Computed values

The (013) face of HfFeAs [Pnma] was studied in r2SCAN, where its surface energy equals 1.52 J/m2. Within r2SCAN, Ca₂Tl₂In₂N [P3̄m1] is found to have an energy of formation of -0.45 eV/atom. Ni₂₀Zn₃B₆ [Fm3̄m] was studied in r2SCAN, where its net moment equals 0.00 μB/atom. Within r2SCAN, Zr₂MoMnGe₂ [P4̄m2] is found to have a net moment of 0.00 μB/atom. chalcopyrite CuInS₂ [I4̄2d] was studied in HSE06, where its computed band gap equals 1.22 eV. In experiments on it, the band gap is 1.5 eV (tetragonal, direct). ScTeS [C2/m] was studied in r2SCAN, where its net moment equals 0.00 μB/atom. A neutral missing N atom in Zr₈C₃N₂ [C2/m] was studied in r2SCAN, where its change of the net moment by a vacancy equals 0.00 μB. Within r2SCAN, Ta₃GaGe₄As [C2] is found to have a net moment of 0.00 μB/atom. ordered Sb₂Te₁.₅Se₁.₅ [Cm] was studied in HSE06, where its computed least direct gap equals 0.31 eV and its computed band gap with spin-orbit coupling equals 0.00 eV. In the lab, Sb2Te1.5Se1.5 (alloy) shows an optical gap of 0.09 eV (optical properties). A neutral missing O atom in Cu₃HfTa₃O₁₂ [R3̄] was studied in r2SCAN, where its change of the net moment by a vacancy equals -2 μB. Within a Pourbaix diagram (r2SCAN, with tabulated energies of ions and oxides), Ga₂Al₄CrV₄SiO₂₄ [P1] (pH: 7) is found to have a driving force to decompose in water at pH 7 and 1.23 V of 0.07 eV per atom, a share of its atoms other than O and H that dissolve or leave as gas at pH 7 and 1.23 V of 33 % and a volume of the solids with oxygen that it turns into at pH 7 and 1.23 V, over its own of 0.8. Within r2SCAN, MgVPt₆ [Fm3̄m] is found to have a bulk modulus of 235 GPa. Be₃Zr₂O₇ [P4̄2₁m] was studied in r2SCAN, where its net moment equals 0.00 μB/atom. Within RPBE against the same mixture relaxed again, AgNiAlBr₆ [R3] (compare: mixture) is found to have an energy in RPBE above the mixture of its competing phases of 92 meV per atom. Within r2SCAN, KB6 [Pm-3m] is found to have an energy of formation of -0.08 eV/atom. Within r2SCAN, the (112) face of WCoP [Pnma] (treated as non-magnetic) is found to have a work function of 4.85 eV. AuSc18Ga5O36 [P-1] (start: r²SCAN) was studied in GW (G0W0 from r2SCAN), where its computed band gap equals 3.61 eV. Within r2SCAN+rVV10, CrGeTe₃ [R3̄] is found to have a shear modulus of 19 GPa and a Young's modulus of 47 GPa. Y₂AlSi [Amm2] was studied in r2SCAN, where its energy of formation equals -0.74 eV/atom. The (001) face of Sr₂IrGa [Amm2] was studied in r2SCAN, where its surface energy equals 0.40 J/m2. Within r2SCAN, BaAgAl₄Si₂ [R3̄m] is found to have a volume of 22.0 Å³/atom. Within r2SCAN, the (101̄1) face of hcp Cu is found to have a work function of 4.61 eV. Experiment gives Cu (Fm-3m) a work function of 4.7 eV (photoelectric). In₃TeSe₃ [R3̄] was studied in r2SCAN+rVV10, where its density equals 5.69 g/cm³, its energy above competing phases equals 109 meV/atom, its cohesive energy equals 3.15 eV/atom and its states at Fermi level equals 0.20 per eV per atom. Nb2CoSi2 [Immm] was studied in r2SCAN (remark: the magnetic order is undecided), where its largest atomic moment equals 0.41 μB, its magnetisation equals 0.07 T, its size of the spin polarisation at Fermi level equals 22 % and its lead of parallel spins over the best other order equals 1 meV per magnetic atom.